Computed values

1. tetragonal ordered Hf0.5Zr0.5SiO4 (space group No. 111), in the HfZrTi2O8 lattice: DFT (PBEsol) computed electronic band gap 1.09 eV
2. tetragonal mercurous iodide (space group No. 139): evGW@r2SCAN computed electronic band gap 3.32 eV [experiment: band gap = 2.37 eV (at 300 K, by optical absorption, on a single crystal)]
3. PdSi2 (space group Fm-3m): OFR2 computed electronic band gap 0.00 eV
4. Ca2BiTaO6 (space group C2/m): DFT (PBEsol) computed electronic band gap 2.20 eV
5. tetragonal Pd2AuTl (space group No. 123): DFT (PBEsol) computed electronic band gap 0.00 eV
6. tetragonal HfIr6Sn (space group No. 123): M06-SX computed electronic band gap 0.00 eV
7. rhombohedral CBrAs (space group No. 160), -0.5% equibiaxial strain in (0001): r2SCAN+D3(BJ) computed electronic band gap 3.06 eV
8. orthorhombic chlorine (space group No. 64): r2SCAN+D4 computed electronic band gap 3.12 eV
9. tetragonal PtCoCu6 (space group No. 123), +0.8% equibiaxial strain in (001): DFT (LDA) computed electronic band gap 0.00 eV
10. PtS (space group F-43m): rSCAN computed electronic band gap 0.00 eV [experiment: PtS (P42/mmc): optical gap = 0.8 eV (298 K)]
11. monoclinic Sr2UCu2S5 (space group No. 12), +3% axial strain along [001] at fixed cross-section: hybrid DFT (HSE06) computed electronic band gap 1.56 eV
12. tetragonal Fe4IrPdGe2 (space group No. 115): rVV10 computed electronic band gap 0.00 eV
13. rhombohedral titanium (space group No. 166), under uniaxial strain of +1.6% in the [1-100] direction: DFT (r2SCAN) computed electronic band gap 0.00 eV [experiment: unstrained Ti (P63/mmc): band gap = 0 eV (a metal, no gap)]
14. rhombohedral Ta2Co3Ag2 (space group No. 160): PBEsol+DMFT computed electronic band gap 0.00 eV
15. rhombohedral ordered Ge1.5Si1.5N4 (space group No. 146): evGW@r2SCAN computed electronic band gap 5.57 eV
16. trigonal VPtSSe3 (space group No. 156), in the TaPtSSe3 lattice: rVV10 computed electronic band gap 0.00 eV